Benchmark for C7H6ClN5Zn (Cc)

Volume
- calculated, r2SCAN+rVV10: 11.49 Å³/atom
- measured: 11.95 Å³/atom (296 K, diffraction)